| formula | space group | system | measured | theory | remark | conduction band minimum below the vacuum level [eV] |
|---|---|---|---|---|---|---|
| ordered Ge₀.₇₅Si₀.₂₅ | P3m1, trigonal | (11-20) face, 11.9 Å thick hydrogen-passivated film | - | GGA-PBEsol | - | 3.53 |
| Cs₃OCl | Pnma, orthorhombic | (010) face, thickness t = 6.7 Å | - | DFT-LDA | - | 0.37 |
| ZnO | P4₂/mnm, tetragonal | (100) face, thickness t = 5.5 Å | ZnO (wurtzite, P63mc): electron affinity 4.35 eV | GGA-PBEsol | - | 4.07 |
| NaCl-type SnSe | - | (001) face, thickness t = 9.0 Å | SnSe (orthorhombic (GeS-type, Pnma)): electron affinity 4.03 eV ((100) face, photoemission plus optical absorption) | LAK | - | 3.50 |
| ordered GaP₀.₅Sb₀.₅ | R3m, rhombohedral | (11-20) face, thickness t = 4.1 Å | - | r²SCAN+D3(BJ)-ATM | - | 3.65 |
| thortveitite (Sc2Si2O7) | C2/m | (110) surface, 5.0 Å film | - | AM05 | - | 3.01 |
| delafossite GaCuO₂ | R-3m, rhombohedral | (11-20) face, thickness t = 7.4 Å | - | r²SCAN+D4 | - | 3.74 |
| CsCl-type CsH | Pm-3m | (110) surface, 8.2 Å film | - | GGA-PBE | - | 0.79 |
| AlSc₂YN₄ | Cm, monoclinic | (010) face, thickness t = 4.7 Å | - | HSE06 hybrid DFT | doubtful: the step to a band edge, which was taken from another method's bands, may not hold here | 3.40 |
| K₄OI₂ | I4/mmm, tetragonal | (100) face, thickness t = 13.4 Å | - | PBE+D3(BJ) | - | 1.30 |
| ordered HfS₀.₅Se₁.₅ | Pm, monoclinic | freestanding sheet, 2 ML | - | rev-vdW-DF2 | - | 5.27 |
| BiSb₃Se₂Te₄ | Cm, monoclinic | freestanding sheet, layer number N = 1 | - | r²SCAN+D4 | - | 4.18 |